Simulation summary

With TPSS, we obtain for WO$_3$ (tungstia) (Cmcm) (uniaxial strain ∥ [001]: +3.6%) (remark: doubtful) a harmonic mean of the directional hole effective masses of 1.729 mₑ.
In the lab, ZrSe2 (P-3m1) shows a smallest direct gap of 1.61 eV. Calculations on ZrSe2 (P42/nmc) with r2SCAN+rVV10 yield a calculated direct gap E$_g$,dir of 0.826 eV.
Calculations on CHfSiO$_6$ (P1) ((100) in-plane biaxial strain of +3%) with PET-OMat-S+D3(BJ) (machine-learned potential) yield a volume per atom of 12 A^3/atom.
Calculations on ZnCu$_3$Mg$_2$ (R$\bar{3}$m) with MACE-MPA-0 (machine-learned potential) yield a formation energy from the elements of -0.2 eV per atom.
Calculations on Sc$_2$YN$_3$ (I4/mmm) ((001) in-plane biaxial strain of +0.8%) with r2SCAN meta-GGA (remark: without LO-TO splitting) yield a highest-frequency Γ mode without LO–TO splitting of 606 cm⁻¹.
Calculations on VPb2 (P6222) with WC yield a D(E) averaged from about 0.2 eV below to about 0.2 eV above E$_F$ of 0.821 states/eV per atom, a spin polarization near the Fermi level of 14.52 % and a max. atomic spin moment m$_s$ of 1.671 μ_B.
In experiments on unstrained NiK2O2 (I4/mmm), the volume is 20.06 Å³/atom (diffraction). With DFT (PBEsol), we obtain for NiK$_2$O$_2$ (I4/mmm) ((001) in-plane biaxial strain of -2%) a volume per atom of 19 A^3/atom.
Calculations on CsCl-type CdSc with r2SCAN meta-GGA yield a D(E) averaged from about 0.2 eV below to about 0.2 eV above E$_F$ of 0.854 states/eV per atom, an average v$_F$ of 4.105 10⁵ m/s, a G$_{VRH}$ of 38.42 GPa, an aggregate Young's modulus Y (VRH) of 98.20 GPa, a c$_{11}$ of 97.72 GPa and a c$_{12}$ of 61.61 GPa.